First-principles data

MgGeO<sub>3</sub> ilmenite, biaxial ε<sub>∥</sub> = -3%, (10-10) plane by MACE-MPA-0+D3(BJ) (machine-learned potential) → volume 9.5 Å³/atom [experimental value: unstrained MgGeO3 (R-3): volume 9.67 Å³/atom (diffraction)]
Ta<sub>3</sub>NbN<sub>4</sub>O<sub>4</sub> (P1) by optPBE-vdW → volume 11.0 Å³/atom
CdSe (Fm-3m), +1.2% biaxial strain in the (110) plane by MS2 → volume 23.0 Å³/atom [experimental value: unstrained CdSe (P63mc): volume 28.05 Å³/atom (diffraction)]
TaMoSSe<sub>3</sub> (P3m1) by rev-vdW-DF2 → volume 20.6 Å³/atom
LuSbI<sub>6</sub> (C2), biaxial ε<sub>∥</sub> = +2%, (001) plane by SevenNet-0+D3(BJ) (machine-learned potential) → volume 41.5 Å³/atom
ZnAl2O4 spinel (Fd-3m), -1.5% uniaxial strain along [111] by mBEEF → volume 9.4 Å³/atom [experimental value: unstrained ZnAl2O4 (Fd-3m): volume 9.46 Å³/atom (diffraction)]
Pd<sub>2</sub>Si<sub>3</sub> (P6<sub>3</sub>/mmc), under uniaxial strain of +2.4% in the [0001] direction by r²SCAN → volume 15.8 Å³/atom
Tl<sub>2</sub>ZrBr<sub>6</sub> (C2/m) by GGA-PBEsol → volume 31.7 Å³/atom
Sn<sub>2</sub>Si<sub>5</sub>C (Cmm2) by PET-MAD-S 1.6 (machine-learned potential) → volume 20.3 Å³/atom
MoPt<sub>3</sub>Al<sub>2</sub> (P4/mmm) by r²SCAN → volume 14.6 Å³/atom
La<sub>2</sub>AuAg<sub>3</sub> (Pmm2), at 3 gigapascals by r²SCAN → volume 23.4 Å³/atom
AsS<sub>2</sub> (C2/m) by SCAN+rVV10 → volume 20.8 Å³/atom